Computed values

cubic FeRu (Pm-3m, No. 221), biaxial ε∥ = +1%, (001) plane / DFT-PBE / average DOS within approximately ±0.4 eV of the Fermi level 0.944 states/eV per atom / maximum spin magnetic moment on a single atom 2.500 μ_B
orthorhombic titanium dioxide (Pnma, No. 62) / DFT-PBE / hole conductivity effective mass (directional harmonic mean) 2.780 m0 [observed: TiO2 (anatase, I41/amd): hole mass 0.8 m_e (298 K)]
tetragonal TaGeSi (I4mm, No. 107), same cell size and shape as WGeSi / DFT (r2SCAN) / electronic DOS g(EF) 0.243 states/eV per atom / average vF 8.865 10⁵ m/s
orthorhombic TaAl (Cmmm, No. 65) / rev-vdW-DF2 / average DOS within approximately ±0.2 eV of the Fermi level 0.370 states/eV per atom
monoclinic GeSi₂N₄ (Pm, No. 6), pressure: 10 GPa / DFT-PBE / unit-cell parameter a 7.677 Å / cell parameter along the b axis 2.948 Å / lattice parameter c 7.707 Å / crystal density 4.052 g/cc / mean nearest-neighbour (NN) spacing 1.741 Å / shortest Si–neighbor distance in the first coordination shell 1.707 Å
fergusonite LaNbO4 (C2/c), -0.5% biaxial strain in the (010) plane / DFT-PBEsol / unit-cell parameter a 7.212 Å / cell parameter along the b axis 11.48 Å / lattice parameter c 5.132 Å / crystal density 6.054 g/cc / mean nearest-neighbour (NN) spacing 1.972 Å / shortest Nb–neighbor distance in the first coordination shell 1.855 Å [observed: LaNbO4 (C2/c): a = 7.358, b = 11.538, c = 5.213 Å (single crystal, single-crystal X-ray diffraction, on the paper's own axes); unstrained LaNbO4 (monoclinic, C2/c): density 5.906 g/cm³ (powder, X-ray density, XRD unit cell)]
TiPt₂S₂Se₄, sheet / GFN1-xTB (tight binding) (remark: doubtful) / electron effective mass 4.91 m0
Mo2SeTe3 (P3m1), +0.75% biaxial strain in the (0001) plane / PBE+D3(BJ) / theoretical electronic band gap 0.41 eV
orthorhombic LiNiGeO₄ (Cmcm, No. 63) / DFT (r2SCAN) / maximum spin magnetic moment on a single atom 1.380 μ_B
ZrSnO4 (P-3m1), +1.5% biaxial strain in the (0001) plane / DFT (LDA) / strain energy 7.649 meV per atom / direction-averaged in-plane stress σip (positive for tension) 6.237 GPa
trigonal HfTa₃Al₂C₂ (P3m1, No. 156) / DFT-PBE / average DOS within approximately ±0.2 eV of the Fermi level 0.333 states/eV per atom
orthorhombic Mo₃SnS₈ (Pmm2, No. 25), biaxial ε∥ = +2.4%, (010) plane / PBE+D3(BJ) / cell volume per atom 19.2 Å^3/atom
orthorhombic KYNiO₃ (Imm2, No. 44) / DFT (r2SCAN) (remark: doubtful: it includes the strain energy of another functional's geometry) / heat of formation -2.18 eV atom⁻¹
tetragonal GdCoAgB₂ (I-4m2, No. 119), pressure: 4 GPa / PET-OMat-S (machine-learned potential) / cell volume per atom 12.7 Å^3/atom
InTe3 (R3m) / AM05 / heat of formation -0.03 eV atom⁻¹
tin monosulfide, sheet, biaxially strained in plane by +1.5% / DFT (r2SCAN) (remark: doubtful: it relaxed to a cell whose proportions differ from the given one's by over 8%) / theoretical minimum direct band gap 2.267 eV
monoclinic lithium tellurite (C2/c, No. 15), biaxial ε∥ = -1.2%, (001) plane / PBE+D3(BJ) / strain energy 1.345 meV per atom / direction-averaged in-plane stress σip (positive for tension) -1.102 GPa
tetragonal PbTiO3 (P4mm), +2.4% biaxial strain in the (100) plane / MS2 (remark: doubtful: it includes the strain energy of another functional's geometry) / strain energy 5.016 meV per atom
orthorhombic HfSn₃O₈ (Cmmm, No. 65), biaxial ε∥ = -0.5%, (001) plane / SevenNet-0 (machine-learned potential) / cell volume per atom 12.6 Å^3/atom
BAl2N3 (P3m1) / HSE06@PBE / theoretical minimum direct band gap 5.443 eV
trigonal In₅GaPAs₅ (P3m1, No. 156), biaxial ε∥ = +1.5%, (0001) plane / HSE03 / theoretical electronic band gap 0.28 eV
tetragonal NbMoAl₆ (P4/mmm, No. 123), pressure: 16 GPa / optB86b-vdW / average DOS within approximately ±0.2 eV of the Fermi level 0.434 states/eV per atom
cubic CdCo₃O₄ (Pm-3m, No. 221) / revPBE (remark: not the ground state) / lowest optical-branch frequency at the BZ center (negative for an imaginary mode) -70.59 cm-1
trigonal CdBi₄Te₇ (P-3m1, No. 164) / rev-vdW-DF2 / lowest optical-branch frequency at the BZ center (negative for an imaginary mode) 18.04 cm-1